DFT results

Formula  Symmetry  System  measured  Functional  Remark  Result
AgBiSn2(010) surface  P2_1/m  13.0 Å thin film  -  HSE06  -  vacuum work function 4.28 eV
hcp Ca(0001) surface  -  9.6 Å thin film  Ca (Fm-3m): work function = 2.87 eV  PBEsol  -  vacuum work function 3.04 eV
Fe2Pd3Pt3  Fmmm  -  -  EAM (force field)  not the ground state  arithmetic mean of the Voigt and Reuss shear moduli 71.46 GPa; VRH-averaged elastic modulus E 195.6 GPa; highest Gamma-point phonon wavenumber of the calculated cell 240.4 1/cm; enthalpy of mixing ΔH_mix from the Pm-3m end members FePd3 and FePt3 33.51 meV atom⁻¹; Voigt-Reuss-Hill Poisson ratio ν_VRH 0.368; polycrystalline longitudinal sound velocity 4.740 km s⁻¹
Co5Pd2Pt3  P4/mmm  gold substituting for cobalt (next to 4 Co, 4 Pd and 4 Pt), 10% Au-doped  -  r²SCAN+rVV10  doubtful: the cells may be in different spin or electronic states, so their differences needn't come from the stated change  mean density of states in a window of roughly ±0.4 eV centred on EF 0.759 states/eV per atom; spin polarization around the Fermi energy -61.89 %; largest local spin magnetic moment μ_spin 2.228 μB
CTi3Tl  Pm-3m  -  -  vdW-DF-cx  -  atomic volume 15.1 Å^3/atom
F5PdRb3  P4/mbm  chlorine substituting for fluorine (next to 4 Rb), 1/20 substitution  -  HSE06  -  calculated widest gap in the density of states around EF 4.554 eV; calculated highest occupied to lowest unoccupied eigenvalue gap 4.554 eV
Rh3Sn7  Im-3m  neutral tin vacancy (4-fold site), supercell size: 40 atoms, chemical potential limit: Rh-rich  -  PBEsol  doubtful  formation energy E_f 0.46 eV
Hf3Zr2S8Te2  Cm  sheet, 1 layer  -  HSE06+D3  -  calculated band-gap energy 0.63 eV
Ti5Ru6Zn  Immm  -  -  r2SCAN  -  lattice parameter a 4.315 Å; lattice constant b 6.128 Å; c-axis lattice parameter 12.89 Å
Fr2I6Pt  -  (111) slab, with a thickness of about 13 Å, orientation given in the ordered crystal's own axes  -  HSE06  -  E_vac − E_VBM 6.00 eV
Cr4Fe5(110) surface  I4/mmm  11.8 Å thin film  -  MEAM (force field)  -  γ_surf 2.21 J m⁻²
Co3PtNi2  P3m1  (11-20) surface, 3.8 Å film  -  r2SCAN  -  mean density of states in a window of roughly ±0.2 eV centred on EF 0.878 states/eV per atom; spin polarization around the Fermi energy -62.81 %; largest local spin magnetic moment μ_spin 2.175 μB
CdCu2SnTe4  I-42m  -  -  HSE06  -  calculated highest occupied to lowest unoccupied eigenvalue gap 0.688 eV
Ni2ScZr2(100) surface  P4/mbm  7.3 Å thin film  -  HSE06  -  vacuum work function 3.80 eV
I6RbScTl2  R3  lead substituting for thallium (site 1 of 2), 1/6 substitution  -  LDA  doubtful  total spin moment ms of the cell 0.999 μB
Cu2O4Sc  C2/c  yttrium substituting for scandium, 1/4 substitution  -  r2SCAN  -  spin polarization around the Fermi energy 48.49 %; total spin moment ms of the cell 3.999 μB; largest local spin magnetic moment μ_spin 0.573 μB